First-principles data

trigonal ordered Al₀.₂₅Ga₀.₇₅P (space group P3m1, trigonal) by LDA => calculated band-gap energy 1.30 eV
wurtzite AlN, -0.5% uniaxial strain along [0001] by revTPSS => strain energy per atom 0.282 meV atom⁻¹, uniaxial stress (+ tensile, − compressive) -1.564 GPa
tetragonal ordered SrS₀.₂₅Se₀.₇₅ (space group P4/mmm, tetragonal) by HSE03 (remark: without LO-TO splitting) => ω_max(Γ) 223 cm⁻¹
rhombohedral CsZnSb (space group R3m, rhombohedral) by PBEsol => stiffness matrix element C13 3.52 GPa, stiffness matrix element C33 40.82 GPa, stiffness matrix element C44 1.26 GPa, Hill-averaged Poisson ratio 0.339
monoclinic MnReIr₁₀ (space group C2/m, monoclinic) by PBEsol+DMFT => largest screened d-shell local moment in the paramagnetic phase 2.566 μ_B, largest equal-time local magnetic moment of any d shell 3.060 μ_B
L12 Pt3Pb (space group Pm-3m) by BEEF-vdW => DOS within ~0.2 eV of EF 0.313 states/eV per atom, Fermi velocity averaged over the Fermi surface 2.714 10⁵ m/s
rhombohedral ordered MgS₀.₅Se₀.₅ (space group R3̄m, rhombohedral), -1% biaxial strain in the (0001) plane by MACE-MPA-0 (machine-learned potential) => average volume per atom 19.0 Å3/atom
trigonal Sr₃STe₂ (space group P3̄m1, trigonal) by r2SCAN => bulk modulus B0 39 GPa
cubic CsRbTe (space group F4̄3m, cubic) by r2SCAN+D3(BJ)-ATM => calculated band-gap energy 2.23 eV
Sc2HfIr3 (space group P2/m) by AM05 => DOS within ~0.4 eV of EF 0.428 states/eV per atom
NiCuAl2 (space group R3m) by PBEsol => softest optical mode frequency at q = 0 (negative if unstable) 102.3 cm⁻¹
CrB-type YCo by r2SCAN => D_calc 6.109 g/cm^3, mean nearest-neighbour (NN) spacing 2.529 angstrom, unit-cell parameter a 4.123 angstrom, b-axis lattice constant 10.09 angstrom, cell parameter along the c axis 3.864 angstrom, avg. NN distance at the Co site (9 neighbors) 2.787 angstrom; vs measured: a = 4.106, b = 10.358, c = 3.906 Å (single-crystal and powder diffraction, on the paper's own axes)
hexagonal Cu₂SbTe (space group P6̄m2, hexagonal) by mBEEF (remark: doubtful) => Fermi velocity averaged over the Fermi surface 8.554 10⁵ m/s
monoclinic CaHfSiO₅ (space group C2/c, monoclinic) by r2SCAN => CBM effective mass 0.81 m₀
C54-TiSi₂ by HSE06 => average volume per atom 13.9 Å3/atom; vs measured: volume 14.14 Å³/atom (diffraction)
rhombohedral Pb₂ZrNbO₆ (space group R3m, rhombohedral) by SevenNet-0 (machine-learned potential) => softest optical mode frequency at q = 0 (negative if unstable) -49.83 cm⁻¹